First-principles data

## NbNO (No. 109)
PBE0-1/3 results
calculated band gap: 3.42 eV
experimental value: NbNO (P21/c): optical gap 2.1 eV (at an unstated temperature, on a film)

## Sc3Sn (P63/mmc)
DFT-LDA results
remark: doubtful: it includes the strain energy of another functional's geometry
E_f: -0.49 eV per atom

## MgZn2Nb (No. 123)
DFT (PBEsol) results
bulk resistivity at room temperature: 13.6 micro-ohm cm

## Zn3MnSe4 (No. 111)
N12 results
total magnetic moment per atom: 0.00 μB/atom

## Cu5W (No. 189)
r2SCAN meta-GGA results
volume: 12.2 Å3/atom

## Sn7Ge6Pb2Si (No. 6)
HISS results
volume: 29.3 Å3/atom

## Cs2Y2S3Te (P3m1)
r2SCAN meta-GGA results
remark: without LO-TO splitting
highest Γ-point phonon frequency: 286 cm^-1

## La4S2TeSeH4 (No. 12), +1.5% (010) biaxial strain, out-of-plane dimension fixed
DFT (PBEsol) results
E_strain: 4.719 meV/atom
average in-plane stress (σ_xx + σ_yy)/2 (tensile > 0): 2.584 GPa

## SnMg3Se4 (No. 121)
r2SCAN+D3(BJ) results
calculated min. direct gap: 1.999 eV

## FrBrCl (No. 12), at a pressure of 4 GPa
HSE06 hybrid DFT results
calculated min. direct gap: 3.178 eV

## RhIrHfMg (No. 216)
HSE06 hybrid DFT results
bulk modulus K: 188 GPa

## Al4P3As (R3m), at 2 GPa
HSE06 hybrid DFT results
calculated min. direct gap: 3.001 eV